Computed values

CoNiS2 in P-4m2, #115 was studied in rev-vdW-DF2, where its volume equals 15.8 Å³/atom.
Within PET-OMat-S (machine-learned potential), Al2As3In2N in P-4m2, #115 (remark: without LO-TO splitting) is found to have a highest zone-center phonon of 411 cm-1.
Within MACE-MPA-0 (machine-learned potential), BaS3Si in C2/m, #12 is found to have a bulk modulus of 27 GPa.
Within LDA, CGaHf2 in P63/mmc, #194 is found to have a density of states within about 0.2 eV of the Fermi level of 0.299 states/eV per atom.
NTiZnZr in P2/m, #10 was studied in r2SCAN+rVV10, where its calculated band gap equals 0.00 eV.
As3CuPb2 in Cc, #9 (+3% biaxial strain in the (010) plane, other dimensions held) was studied in LDA, where its density of states within about 0.4 eV of the Fermi level equals 0.305 states/eV per atom, its energy relative to the unstrained cell equals 18.69 meV/atom and its mean in-plane stress, positive in tension equals 3.418 GPa.
Within r²SCAN, L21 GaNi2Ta (on the lattice of HfNi2Ga) is found to have a magnetic moment of 0.00 μB/atom.
KBrF6 in R-3 was studied in r²SCAN, where its density equals 3.288 g/cm³, its mean distance to the nearest neighbour equals 2.005 Å, its lattice constant a equals 7.480 Å, its lattice constant c equals 7.285 Å and its mean distance from the Br site to its 6 nearest neighbours equals 1.880 Å. Experiment gives it a = 7.445, c = 7.287 Å (K[AsF6] type, single crystal, 100 K, single-crystal XRD).
Within PET-OMAD-S (machine-learned potential), AuNbTi in P-3m1, #164 is found to have a shear modulus (Hill average) of 38.74 GPa, a Young's modulus (Hill average) of 107.3 GPa, an elastic constant C11 of 227.7 GPa, an elastic constant C12 of 150.4 GPa, an elastic constant C13 of 98.28 GPa and an elastic constant C33 of 245.7 GPa.
Within WC+SOC, LuMg2Sr in P4/mmm, #123 (remark: doubtful) is found to have a mean Fermi velocity of 2.762 10⁵ m/s.
trirutile Bi2MgO6 (+1% biaxial strain in the (001) plane) was studied in r²SCAN, where its lattice constant a equals 4.891 Å, its lattice constant c equals 9.696 Å, its density equals 7.706 g/cm³, its mean distance to the nearest neighbour equals 2.094 Å, its shortest distance from O to its first shell of neighbours equals 2.087 Å and its longest distance from O to its first shell of neighbours equals 2.124 Å. As measured, unstrained Bi2MgO6 (P42/mnm) has a = 4.826, c = 9.719 Å (powder).
Ga2InN6Sc2Y in Cm, #8 was studied in GGA-PBEsol, where its lowest optical phonon at the zone centre (negative if imaginary) equals 81.08 cm⁻¹, its mean electronic relative permittivity equals 8.497 and its long-wavelength refractive index (mean over directions) equals 2.915.